When orthorhombic Mn3ZnSe4 (No. 31) is calculated with DFT-r2SCAN, the mean atomic volume is 24.5 Å³ per atom.

When trigonal Sn3Pt2PdZr3 (No. 156) is calculated with DFT-PBE, the mean atomic volume is 21.9 Å³ per atom.

We ran r²SCAN+U on Sr2MnUO6 (P21/c) and found that its mean atomic volume is 14.3 Å³ per atom.

We ran r²SCAN+U on tetragonal Cr2La2O5 (No. 84) and found that its mean atomic volume is 14.0 Å³ per atom.

We ran DFT-PBE on orthorhombic PtK2Te2 (No. 71) and found that its mean atomic volume is 33.7 Å³ per atom.

When orthorhombic IrMn2 (No. 63) is calculated with DFT-r2SCAN, the mean atomic volume is 13.8 Å³ per atom.

We ran r²SCAN+rVV10 on tetragonal CuTeI (No. 91) and found that its mean atomic volume is 29.2 Å³ per atom.

When orthorhombic AlCoCe (No. 62) is calculated with DFT-r2SCAN, the mean atomic volume is 18.3 Å³ per atom.

We ran DFT-PBE on orthorhombic Fe2PrB6 (No. 71) and found that its mean atomic volume is 9.2 Å³ per atom.

In experiments on VGdO4 (I41/amd), the volume is 13.63 Å³/atom (diffraction). When trigonal VGdO4 (No. 152) is calculated with DFT-r2SCAN, the mean atomic volume is 16.1 Å³ per atom.

We ran DFT-r2SCAN on monoclinic ReTiPb2O6 (No. 12) and found that its mean atomic volume is 12.5 Å³ per atom.

Experimentally, LaP (Fm-3m) has a volume of 27.18 Å³/atom (diffraction). When B1 LaP is calculated with DFT-PBE, the mean atomic volume is 27.7 Å³ per atom.

When RuRh5IrB3 (Cmc21) is calculated with DFT-r2SCAN, the mean atomic volume is 11.6 Å³ per atom.

Experimentally, Al2PbO4 (P1) has a volume of 14.14 Å³/atom (diffraction). We ran DFT-PBE on tetragonal Al2PbO4 (No. 82) and found that its mean atomic volume is 15.4 Å³ per atom.

As measured, TaAgCs2S4 (Fddd) has a volume of 32.40 Å³/atom (diffraction). When orthorhombic TaAgCs2S4 (No. 70) is calculated with DFT-PBE, the mean atomic volume is 34.2 Å³ per atom.

We ran DFT-r2SCAN on rhombohedral Li11Rb2Se6 (No. 160) and found that its mean atomic volume is 23.5 Å³ per atom.

We ran r²SCAN+rVV10 on monoclinic Mg8O9H2 (No. 12) and found that its mean atomic volume is 8.8 Å³ per atom.

We ran r²SCAN+rVV10 on orthorhombic PdCl3 (No. 71) and found that its mean atomic volume is 21.5 Å³ per atom.

When orthorhombic MnCu2Cl6 (No. 58) is calculated with r²SCAN+rVV10, the mean atomic volume is 20.8 Å³ per atom.

We ran r²SCAN+rVV10 on cubic TlKCs2Cl6 (No. 225) and found that its mean atomic volume is 33.1 Å³ per atom.

When tetragonal CrTa2B2 (No. 127) is calculated with DFT-r2SCAN, the mean atomic volume is 11.3 Å³ per atom.

We ran DFT-PBE on U2AsN2 (P-3m1) and found that its mean atomic volume is 17.1 Å³ per atom.

In experiments on Cu3SbSe3 (Pnma), the volume is 20.70 Å³/atom (diffraction). When orthorhombic Cu3SbSe3 (No. 62) is calculated with r²SCAN+rVV10, the mean atomic volume is 20.3 Å³ per atom.

When V2O5 (Pmmn) is measured, the volume is 12.65 Å³/atom (diffraction). When orthorhombic V2O5 (No. 43) is calculated with DFT-r2SCAN, the mean atomic volume is 18.1 Å³ per atom.

When monoclinic PbTl2Br4 (No. 9) is calculated with r²SCAN+rVV10, the mean atomic volume is 31.8 Å³ per atom.

When orthorhombic RhScSiH (No. 62) is calculated with DFT-r2SCAN, the mean atomic volume is 12.2 Å³ per atom.

In the lab, SnRb2As2 (Ibam) shows a volume of 36.15 Å³/atom (diffraction). We ran DFT-HSE06 on orthorhombic SnRb2As2 (No. 72) and found that its mean atomic volume is 37.1 Å³ per atom.

We ran DFT-r2SCAN on ZnAlO(PO4) (C2/m) and found that its mean atomic volume is 11.4 Å³ per atom.

We ran r²SCAN+rVV10 on cubic ZnLu2S4 (No. 227) and found that its mean atomic volume is 22.1 Å³ per atom.

When trigonal GaLuI (No. 164) is calculated with r²SCAN+rVV10, the mean atomic volume is 27.2 Å³ per atom.

When TiAsTe (Immm) is measured, the volume is 20.00 Å³/atom (153 K, diffraction). We ran r²SCAN+rVV10 on orthorhombic TiAsTe (No. 71) and found that its mean atomic volume is 20.0 Å³ per atom.

In the lab, CaSO4 (Cmcm) shows a volume of 12.73 Å³/atom (diffraction). We ran r²SCAN+U on CaSO4 (I41/a) and found that its mean atomic volume is 11.4 Å³ per atom.